Volume, by material and method

Cs4Ga2Se5 (P-1)
- calculated, r2SCAN+rVV10: 35.44 Å³/atom
- experiment: 36.44 Å³/atom (diffraction)

KCu2Mg2V3O12 (C2/c)
- calculated, r2SCAN+U: 12.28 Å³/atom
- calculated, DFT-r2SCAN: 12.24 Å³/atom
- experiment: 12.31 Å³/atom (diffraction)

YCuAs2 (P4/nmm)
- calculated, DFT-PBE: 18.92 Å³/atom
- calculated, DFT-r2SCAN: 18.72 Å³/atom
- calculated, PET-OMAD-S (machine-learned potential): 18.1 Å³/atom
- calculated, DFT (LDA): 17.61 Å³/atom
- calculated, DFT-PBEsol: 18.12 Å³/atom
- calculated, PET-OMat-S (machine-learned potential): 18.89 Å³/atom
- calculated, revTPSS: 18.26 Å³/atom
- calculated, optB86b-vdW: 18.53 Å³/atom
- experiment: 18.67 Å³/atom (293 K, diffraction)

EuC2 (C2/c)
- calculated, DFT-r2SCAN: 16.91 Å³/atom
- experiment: 18.70 Å³/atom (298 K, diffraction)

TaCo3 (R-3m)
- calculated, BEEF-vdW: 12.07 Å³/atom
- calculated, DFT-PBEsol: 11.53 Å³/atom
- calculated, DFT-PBE: 11.97 Å³/atom
- calculated, DFT-r2SCAN: 11.84 Å³/atom
- calculated, EAM (force field): 12.26 Å³/atom
- calculated, MACE-MPA-0 (machine-learned potential): 12.19 Å³/atom
- calculated, PET-OMAD-S (machine-learned potential): 11.53 Å³/atom
- calculated, SevenNet-l3i5 (machine-learned potential): 12.02 Å³/atom
- experiment: 12.21 Å³/atom (diffraction)

C15 TaV2 (Fd-3m)
- calculated, DFT-r2SCAN: 14.91 Å³/atom
- calculated, revTPSS: 14.7 Å³/atom
- calculated, DFT (LDA): 14.24 Å³/atom
- calculated, DFT-PBEsol: 14.61 Å³/atom
- calculated, MS2: 14.72 Å³/atom
- calculated, PBE0: 14.76 Å³/atom
- calculated, WC: 14.68 Å³/atom
- calculated, DFT-HSE06: 14.75 Å³/atom
- experiment: 15.29 Å³/atom (diffraction)

Tb2Ti2O5S2 (I4/mmm)
- calculated, r2SCAN+rVV10: 14.77 Å³/atom
- calculated, DFT-r2SCAN: 14.89 Å³/atom
- calculated, DFT-HSE06: 14.76 Å³/atom
- calculated, DFT-PBE: 15.13 Å³/atom
- experiment: 14.89 Å³/atom (diffraction)

HoCuSi (P63/mmc)
- calculated, DFT-r2SCAN: 18.16 Å³/atom
- calculated, DFT-PBE: 18.4 Å³/atom
- experiment: 18.17 Å³/atom (diffraction)

Cu2MoO4(SeO3) (P21/c)
- calculated, r2SCAN+U+rVV10: 13.33 Å³/atom
- calculated, r2SCAN+rVV10: 13.28 Å³/atom
- experiment: 13.56 Å³/atom (293 K, diffraction)

Cu2C4N2H4SI2 (P-1)
- calculated, r2SCAN+rVV10: 14.88 Å³/atom
- experiment: 14.97 Å³/atom (100 K, diffraction)

Cu2(PO4)(OH) (P21/c)
- calculated, r2SCAN+U: 11.04 Å³/atom
- calculated, DFT-r2SCAN: 11 Å³/atom
- experiment: 10.99 Å³/atom (120 K, diffraction)

ZnV3O8 (Iba2)
- calculated, DFT-r2SCAN: 12.28 Å³/atom
- calculated, r2SCAN+U: 12.32 Å³/atom
- experiment: 12.44 Å³/atom (diffraction)